We ran DFT-PBEsol on KH₂PO₃S (Cm, No. 8) (+1% equibiaxial strain in (010)) and found that its cell volume per atom is 14.3 Å3/atom. Experimentally, unstrained KH2PO3S (Cm) has a volume of 14.40 Å³/atom (293 K, diffraction).
We ran PBE+D4 on ordered CdS₀.₅Te₀.₅ (P3m1, No. 156) (+1.5% equibiaxial strain in (0001)) (remark: without LO-TO splitting) and found that its highest optical phonon frequency at Γ is 252 1/cm.